First-principles data

compound	space group	case	method	result	measured
Sr₂ZrNbO₆	#87	-	PBE	volume 14 Å³ per atom	-
TaNbVN₃	#174	-	PBEsol	lattice constant a 5.085 Å; lattice constant c 2.813 Å; density 9.670 g/cm³; mean distance to the nearest neighbour 2.043 Å; shortest distance from V to its first shell of neighbours 2.067 Å; longest distance from V to its first shell of neighbours 2.067 Å	-
hcp Rh	-	-	PBE	density 12.10 g/cm³; mean distance to the nearest neighbour 2.700 Å; lattice constant a 2.726 Å; lattice constant c 4.388 Å; mean distance from the Rh site to its 12 nearest neighbours 2.713 Å	Rh (fcc, Fm-3m): density = 12.44 g/cm³ (293 K)
CuFeP	#189	pressure: 6 GPa	WC	calculated band gap 0.0 eV	-
ordered Mg₀.₅Zn₀.₅O	#166	-	HSE06	calculated band gap 4.1 eV	Mg0.5Zn0.5O (alloy, P63mc): band gap = 4.5 eV (film)
Mg₅ZnSe₆	#65	-	PBEsol	hole mass (harmonic mean over directions) 0.491 m_e	-
TiTaC₂	#10	-	MACE-MPA-0 (machine-learned potential)	volume 11 Å³ per atom	-
MgZnPI	#156	pressure: 2 GPa	PBE	mean electron effective mass 0.20 electron masses	-
HfZrTi₂Se₈	#25	-	r2SCAN	net magnetic moment 0.1 μB per atom	-
Au	Fm-3m	-	PBE	volume 18 Å³ per atom	volume = 16.96 Å³/atom (diffraction)
Mo₃ReS₈	#187	(0001) in-plane biaxial strain of -1.2%	r²SCAN+D3(BJ)	strain normal to the (0001) plane 0.619 %	-
ZrSSe	P3m1	on the lattice of SnSSe	PBE+D3(BJ)	lowest optical phonon at the zone centre (negative if imaginary) 113.4 cm⁻¹	-
HfSnS₄	#164	-	r²SCAN+rVV10	volume 23 Å³ per atom	-
Al₃As₂Sb	#156	+1.5% (101̄0) biaxial strain, out-of-plane dimension fixed	r2SCAN	lowest optical phonon at the zone centre (negative if imaginary) 59.12 cm⁻¹	-
SnZnTe₂	#166	-	PBEsol	volume 27 Å³ per atom	-
Sr₂PdAu₃Ge₄	#24	-	PET-OMat-S (machine-learned potential)	volume 22 Å³ per atom	-